Calculated properties

YAuP in P-6m2 by DFT (PBEsol) -> cell volume per atom 19.4 Å3/atom
GeO8Si2Ti in Immm by DFT (PBEsol) -> static dielectric constant 21.4
Ag2MnSe4Sn in I-42m, at the lattice parameters of Ag2CdSnSe4 by DFT (PBEsol) (remark: without LO-TO splitting) -> highest phonon wavenumber at q = 0 (without LO–TO splitting) 204 cm^-1
chalcopyrite CuGaTe2 in I-42d, +3% uniaxial strain along [110], other dimensions held by MACE-MPA-0+D3(BJ) (machine-learned potential) -> E(ε) − E(0) 6.817 meV/atom, σ_uniaxial (tensile > 0) 2.614 GPa
ordered Al1.75In0.25O3 in Pm by r2SCAN meta-GGA -> direction-averaged hole mass mh (harmonic mean) 3.373 mₑ
Pt3S3SeTe2 in P3m1 by r2SCAN meta-GGA -> density of states within about 0.2 eV of the Fermi energy 0.319 states/eV per atom
PtV4Zn in P4/mmm by BEEF-vdW -> heat of formation -0.13 eV per atom
TiPtO4 in I41md by SG4 -> K0 242 GPa
Ge6NbTa2 in C222 by SevenNet-l3i5 (machine-learned potential) -> lowest q = 0 optical phonon frequency ν_opt (minus sign if imaginary) 107.4 cm^-1
CoCrPt2 in P4/mmm by HISS (remark: doubtful: the cell isn't fully relaxed) -> cell volume per atom 14.4 Å3/atom [measured: volume = 13.66 Å³/atom (diffraction)]
AgCdO3SV in P1 by TASK -> electron band mass 1.84 mₑ
Cu2SnBr6 in R-3, at 8 GPa by rVV10 -> lowest q = 0 optical phonon frequency ν_opt (minus sign if imaginary) 33.39 cm^-1
Ba2SbH in P4/nmm by HSE12 -> calculated electronic band gap 1.35 eV
At3CsRb2 in P-3m1, (0001) biaxial strain, ε∥ = +1%, ε⊥ = 0 by DFT (PBEsol) -> static dielectric constant 5.8
CaNP in P2_1/m, at the lattice parameters of CaAsN by HSE06 hybrid DFT -> calculated electronic band gap 0.00 eV
Au2GaMn in Fm-3m by BLYP -> density of states within about 0.2 eV of the Fermi energy 0.426 states/eV per atom, average band velocity magnitude at EF 7.685 10⁵ m/s, spin polarization near the Fermi level -19.61 %, largest atomic spin magnetic moment 3.979 μB
Sc4In3N7 in Immm by PET-OMat-S+D3(BJ) (machine-learned potential) -> lowest q = 0 optical phonon frequency ν_opt (minus sign if imaginary) 88.85 cm^-1, average lattice thermal conductivity at room temperature 11.11 W/m-K, average lattice thermal conductivity of the isotopically pure crystal at room temperature 11.12 W/m-K
HgS5SeZn5 in P3m1 by PBEsol+D3 -> electron band mass 0.13 mₑ
Al3LaMg4 in P4/mmm by DFT-LDA -> cell volume per atom 23.0 Å3/atom
CaHfSb2 in R3m by HSE06 hybrid DFT -> cell volume per atom 28.4 Å3/atom
CoNiV10 in C2/m by HSEsol -> density of states within about 0.4 eV of the Fermi energy 0.756 states/eV per atom
MgMo2Se4 in Fd-3m by DFT (PBEsol) (remark: not the ground state) -> cell volume per atom 22.9 Å3/atom
Mo2Nb3Rh in P4/mmm by BEEF-vdW -> density of states within about 0.4 eV of the Fermi energy 0.752 states/eV per atom
CdGaPSe in R3m by GAM (remark: without LO-TO splitting) -> highest phonon wavenumber at q = 0 (without LO–TO splitting) 296 cm^-1
In2AlGaN3As in Cm by DFT (PBEsol) (remark: doubtful: the cell and its end members may not have kept one structure) -> alloy formation enthalpy from the Cm parent compounds In2Ga2N3As and In2Al2N3As 1.263 meV/atom
As3BIn4P2 in R3m by HSE06 hybrid DFT -> calculated electronic band gap 0.00 eV
Ge3OsSm in I4mm by DFT (PBEsol) -> mass density 9.604 g/cm^3, average nearest-neighbor distance 2.549 Å, a-axis lattice constant 4.379 Å, length of lattice vector c 10.07 Å, ⟨dNN⟩ (Sm site, 17-fold coordination) 3.343 Å
open-framework elemental silicon (Si24), +0.5% isotropic strain within the (010) plane by r2SCAN meta-GGA -> cell volume per atom 21.9 Å3/atom [measured: unstrained Si (Fd-3m): volume = 20.02 Å³/atom (diffraction)]
YLaCu in Cmcm by HSE06 hybrid DFT -> calculated electronic band gap 0.00 eV
CdF6Pb in R-3 by optB88-vdW -> cell volume per atom 15.5 Å3/atom
AlB2-type scandium diboride, uniaxial [0001] strain of +3% by rVV10 -> cell volume per atom 10.3 Å3/atom [measured: unstrained ScB2 (P6/mmm): volume = 10.08 Å³/atom (diffraction)]
Pb5S3Se2 in R-3m, -4.5% uniaxial strain along [0001] by r2SCAN+rVV10 -> cell volume per atom 26.9 Å3/atom